Task: estimate the r2SCAN+rVV10 result for LaCuSe2 (P2/m).
Answer: atomic volume 25.4 A^3/atom
In the lab, LaCuSe2 (P21/c) shows a volume of 23.06 Å³/atom (diffraction).

Q: What does r2SCAN+U give for Na5Co3F12 (P-62m)?
A: The DOS at E_F is 0.48 per eV per atom.

Q: What does r2SCAN meta-GGA give for PdPt8Al2 (C2/m)?
A: The DOS at E_F is 0.66 per eV per atom.

Task: estimate the r2SCAN meta-GGA result for ScCr2Al4 (I4/mmm).
Answer: ε_2 at 0.5 eV excluding the intraband (Drude) term 16, ε_2 at 0.75 eV excluding the intraband (Drude) term 25, ε_2 at 1 eV excluding the intraband (Drude) term 22, ε_2 at 1.25 eV excluding the intraband (Drude) term 22, ε_2 at 1.5 eV excluding the intraband (Drude) term 24 and ε_2 at 2 eV excluding the intraband (Drude) term 24

Q: What does r2SCAN meta-GGA give for Cs2NaIrH6 (P-3m1)?
A: The E_form is -0.46 eV atom⁻¹.

Task: estimate the r2SCAN+rVV10 result for C7H7N3O6 (P-1).
Answer: energy separation between the two highest valence bands 0.00 eV

Task: estimate the r2SCAN meta-GGA result for Ti2Pd3Pt3 (P63/mmc).
Answer: elastic shear modulus 104 GPa, Young's modulus of elasticity 270 GPa, Poisson ratio 0.30, crystal density 13.9 g/cm^3, modulus of hydrostatic compression 229 GPa and elastic anisotropy index Aᵁ 0.12

Task: estimate the r2SCAN meta-GGA result for Sc2MgHfP4 (P2/m).
Answer: unscreened Drude plasma energy 2.28 eV, lowest principal unscreened plasma frequency 2.21 eV, ħω of the lowest plasmon 18.00 eV, absorptance averaged over the solar spectrum in the opaque limit 58 %, T_vis of a 10 nm film 29 % and width of the hyperbolic frequency range 0.00 eV

Task: estimate the r2SCAN meta-GGA result for Ti6RhP2 (P-62m).
Answer: elastic shear modulus 80.0 GPa, Young's modulus of elasticity 206 GPa, Poisson ratio 0.28, crystal density 5.47 g/cm^3, modulus of hydrostatic compression 158 GPa and elastic anisotropy index Aᵁ 0.20

Task: estimate the r2SCAN+rVV10 shifted to the HSE06 gap result for KZnAuSe2 (Cmme).
Answer: n_a(589 nm) 2.78, refractive index n along [010] at λ = 589 nm 2.48 and refractive index n_c at 589 nm 2.67

Task: estimate the r2SCAN meta-GGA result for HfGeTe (P4/nmm).
Answer: elastic shear modulus 33.1 GPa, Young's modulus of elasticity 77.9 GPa, Poisson ratio 0.18, crystal density 8.83 g/cm^3, modulus of hydrostatic compression 23.6 GPa and elastic anisotropy index Aᵁ 5.0
When it is measured, the density is 9.88 g/cm³ (tetragonal, X-ray density).

Q: What does r2SCAN+U give for Ba2NbVO6 (I4/mmm)?
A: The density of states effective mass for electrons is 1.6 m₀, the effective conduction band density of states (300 K) is 5.2e+19 cm^-3, the E(next same-spin CB) − E(lowest CB) is 0.67 eV, the effective hole mass is 6.1 m₀, the density of states effective mass of holes is 11 m₀ and the hole effective density of states (Nv) at room temperature is 9e+20 cm^-3.

Q: What does r2SCAN+U give for GaCrIrO6 (P42nm)?
A: The atomic volume is 10.1 A^3/atom.

Q: What does HSE06 hybrid DFT give for BaCaTi2O6 (Amm2)?
A: The theoretical smallest direct band-gap energy E_g,dir is 4.41 eV and the theoretical electronic band gap E_g with SOC included is 3.66 eV.

Q: What does r2SCAN meta-GGA give for InTi3N2 (P63/mmc)?
A: The ε_2 at 0.5 eV excluding the intraband (Drude) term is 56, the ε_2 at 0.75 eV excluding the intraband (Drude) term is 47, the ε_2 at 1 eV excluding the intraband (Drude) term is 47, the ε_2 at 1.25 eV excluding the intraband (Drude) term is 41, the ε_2 at 1.5 eV excluding the intraband (Drude) term is 29 and the ε_2 at 2 eV excluding the intraband (Drude) term is 23.

Q: What does r2SCAN meta-GGA give for CrZrSe3 (R-3)?
A: The bulk resistivity times mean free path along the axis where the product is largest is 64.6 ×10⁻¹⁶ Ω m² and the transport spin polarization is 100 %.

Task: estimate the r2SCAN meta-GGA result for SrCaSbF2 (I4mm).
Answer: d_NN(Ca–F) 2.33 angstrom, d_NN(Sr–F) 2.46 angstrom and d_NN(Ca–Sb) 3.44 angstrom

Q: What does r2SCAN meta-GGA give for LiBiF6 (R-3)?
A: The mean Bader effective charge Q_B of Li is 0.93 e, the mean Bader effective charge Q_B of Bi is 3.04 e and the mean Bader effective charge Q_B of F is -0.66 e.

Q: What does r2SCAN+rVV10 give for LuInI6 (C2)?
A: The atomic volume is 40.1 A^3/atom.

Q: What does r2SCAN+rVV10 give for C8H14N4O4S2Zn (C2/c)?
A: The elastic stiffness C11 is 24.2 GPa, the elastic stiffness C12 is 16.8 GPa, the elastic stiffness C13 is 13.4 GPa, the elastic stiffness C22 is 26.2 GPa, the elastic stiffness C23 is 15.3 GPa and the elastic stiffness C33 is 25.6 GPa.

Task: estimate the r2SCAN meta-GGA result for LuPtAl (Pnma).
Answer: Lu 5d projected DOS at the Fermi level (states/eV per Lu atom) 0.47, Lu 4f projected DOS at the Fermi level (states/eV per Lu atom) 0.002, Pt 5d projected DOS at the Fermi level (states/eV per Pt atom) 0.14 and Al 3p projected DOS at the Fermi level (states/eV per Al atom) 0.36

Task: estimate the r2SCAN meta-GGA result for Mg6PtIn3 (Pnnm).
Answer: atomic volume 22.0 A^3/atom

Task: estimate the r2SCAN meta-GGA result for Sc2MnCo2 (Immm).
Answer: unscreened Drude plasma energy 3.57 eV, lowest principal unscreened plasma frequency 3.25 eV, ħω of the lowest plasmon 13.45 eV, absorptance averaged over the solar spectrum in the opaque limit 43 %, T_vis of a 10 nm film 20 % and width of the hyperbolic frequency range 0.00 eV

Task: estimate the r2SCAN meta-GGA result for Ba3O2(AsO4) (Cmc21).
Answer: electric field gradient V_zz at As -1.17 ×10²¹ V/m², η_Q(As) 0.62, As quadrupolar coupling constant C_Q (absolute value) 8.82 MHz and highest zero-field quadrupole resonance frequency of the As nuclei 4.69 MHz